DFT results

Compound	Space group	System	experiment	Functional	Remark	Volume per atom [Å³/atom]
rhombohedral aluminium carbide	-	at p = 5 GPa	Al4C3 (R-3m) at ambient pressure: volume = 11.42 Å³/atom (diffraction)	PET-OMAD-S (machine-learned potential)	-	11.2
tetragonal B2NAs	P-4m2	+1.5% uniaxial deformation along [110]	-	r²SCAN	-	9.7
sphalerite (zinc sulphide)	-	-1% uniaxial deformation along [110]	unstrained ZnS (F-43m): volume = 19.78 Å³/atom (diffraction)	PBE+D3	-	19.3
LiIrGa2	Fm-3m	at 6 GPa	LiIrGa2 (Fm-3m) at ambient pressure: volume = 13.53 Å³/atom (diffraction)	LDA	-	12.7
rutile ruthenium(IV) oxide	-	-	volume = 10.45 Å³/atom (diffraction)	GGA-PBE	-	10.7
zinc-blende lithium bromide	-	-	LiBr (Fm-3m): volume = 20.81 Å³/atom (diffraction)	r²SCAN	doubtful	24.8
rhombohedral germanium monotelluride	-	(11-20) biaxial strain, ε = +2%	unstrained GeTe (Fm-3m): volume = 27.27 Å³/atom (diffraction)	GGA-PBEsol	-	27.0
zinc-blende cadmium sulphide	F-43m	(001) biaxial strain, ε = +3%	unstrained CdS (F-43m): volume = 24.81 Å³/atom (diffraction)	Stillinger-Weber (force field)	-	25.8
tetragonal WAs	I41md	-	-	GGA-PBEsol	-	16.0
rock-salt LiCl	Fm-3m	-	volume = 17.00 Å³/atom (diffraction)	LDA	-	15.4
cubic BaF2	Fm-3m	-	volume = 19.86 Å³/atom (diffraction)	LDA	-	18.4
AgCuAl	P3m1	-	-	optB88-vdW	-	15.2
2H-SiC	P63mc	-	volume = 10.34 Å³/atom (diffraction)	MEAM (force field)	-	10.3
rock-salt hafnium monocarbide	-	-	-	GGA-PBE	-	12.5
table salt	-	at p = 6 GPa	NaCl (Fm-3m) at ambient pressure: volume = 22.43 Å³/atom (diffraction)	r²SCAN	-	18.8
zinc-blende BeS	F-43m	+0.5% uniaxial strain along [110]	-	PET-OMAD-S (machine-learned potential)	-	14.2
orthorhombic NiCu2	Immm	-	-	PET-OMAD-S (machine-learned potential)	-	10.9
cubic ZrPtGe	F-43m	-3% uniaxial deformation along [110]	unstrained ZrPtGe (Pnma): volume = 16.91 Å³/atom (295 K, diffraction)	SevenNet-l3i5 (machine-learned potential)	-	19.8
aluminum nitride	-	-	volume = 10.43 Å³/atom (diffraction)	TPSS	-	10.5
hexagonal silver(I) chloride	P63mc	-	AgCl (Fm-3m): volume = 21.33 Å³/atom (diffraction)	GGA-PBEsol	-	25.5
cubic strontium hexaboride	Pm-3m	-	-	GGA-PBE	-	10.5
cubic perovskite caesium calcium bromide	Pm-3m	-	-	SCAN	-	37.0
rhombohedral HfSiC2	R3m	-	-	rev-vdW-DF2	-	13.2
tetragonal lanthanum fluoride sulfide	P4/nmm	(001) biaxial strain, ε = +1.5%	unstrained LaSF (P4/nmm): volume = 18.96 Å³/atom (diffraction)	LDA	-	18.4